Crystal, Space group, Case, lab value, Method, Remark, Computed band gap [eV]
Pt₂TaZr₃Ge₄, "Cm, no. 8", -, -, r²SCAN+SOC, -, 0.0
Cu2GeSeTe2, Cm, -, -, optPBE-vdW, -, 0.0
In₂Hf₅(100) surface, "C2/m, no. 12", 6.3 Å slab, -, GGA-PBEsol, -, 0.0
PtS₂, "Pbca, no. 61", -, PtS2 (P-3m1): band gap 0.95 eV (layer-type structure), r²SCAN+rVV10, -, 1.2
Nb₄Ti₃Ta₂, "Fmmm, no. 69", -, -, LDA (VWN), -, 0.0
Ba₂NH, "P3̄m1, no. 164", -, -, TPSS, -, 1.6
AlInPSb, "R3m, no. 160", -, -, LDA, -, 0.0
Ga₄In₂As₃Sb₃(101̄0) surface, "P31m, no. 157", 6.4 Å slab, -, HSE, -, 1.2
Sn₃Ni₂(101̄1) surface, "R3̄c, no. 167", 10.5 Å slab, -, HSE, -, 0.0
GaIr₂CaSi, "P4/nmm, no. 129", -, -, r²SCAN+SOC, -, 0.0
Ir₂Ti₂Y(100) surface, "I4/mmm, no. 139", 6.3 Å slab, -, HSE, -, 0.0
Zr4CoPt, I422, "(100) surface, 6.5 Å film", -, GGA-PBEsol, -, 0.0
Rb₂Cs₂OAt₂(100) surface, "I4/mmm, no. 139", 14.2 Å slab, -, HSE, -, 1.7
Ba2SeTe, P4/mmm, "(110) surface, 13.5 Å film", -, optB86b-vdW, -, 1.8
ZnPt₂Ge, "P2₁/m, no. 11", -, -, GGA-PBEsol, -, 0.0
Ba₂PN₃(001) surface, "P1̄, no. 2", 6.3 Å slab, -, LDA, doubtful, 1.4
Al(101̄0) surface, "R3̄m, no. 166", 10.7 Å slab, "bulk Al (phase not stated): band gap 0 eV (a metal, no gap)", vdW-DF-cx, -, 0.0
SrPO₃F(001) surface, "P2₁/c, no. 14", 10.3 Å slab, -, vdW-DF3-opt1, -, 4.8
Al₆Cu₂RuW, "Amm2, no. 38", -, -, r²SCAN, -, 0.0
CdMgTe₂(110) surface, "Pmc2₁, no. 26", 11.9 Å slab, -, HSE12s, -, 2.7
Zn₃Au₂Nb(101) surface, "P4/mmm, no. 123", 11.1 Å slab, -, r²SCAN, -, 0.0
InCu₂(001) surface, "Cmcm, no. 63", 6.4 Å slab, -, HSE, -, 0.0
rock salt LaN, -, -, -, HSE, -, 0.8
AlGa₂InAs₄, "I4̄, no. 82", -, -, LAK, -, 1.6
Sn₂Zn₂As₂PSb, "P1, no. 1", -, -, HSE, -, 0.7
CuK₅Sb₂, "R3̄m, no. 166", -, -, HSE, -, 1.5
WTiZrSi₂, "Cmmm, no. 65", -, -, AM05, -, 0.0
PdScLiGe(110) surface, "F4̄3m, no. 216", 4.4 Å slab, -, r²SCAN, -, 0.0
AlGaHgS₃Se, "P1, no. 1", -, -, r²SCAN, -, 2.0
alpha-VSr₂O₄(100) surface, "I4/mmm, no. 139", 9.4 Å slab, "VSr2O4 (I4/mmm): band gap 0.2 eV (film, optical conductivity)", HSE12s, -, 0.0
Ni₄CoSc₅, "P4/mmm, no. 123", -, -, HSE, -, 0.0
Cu₂PdPt, -, "film, in (110) orientation,, ~8 Å thick, outermost Cu replaced by Mg", -, HSEsol, -, 0.0